First-principles data

According to HSE06 hybrid DFT, a (11-20) slab of EuAuAs (space group P6<sub>3</sub>/mmc) (8.8 Å slab) (remark: doubtful) has a calculated band gap of 0.2 eV. Experimentally, bulk EuAuAs (P63/mmc) has a band gap of 0 eV (metallic, no gap).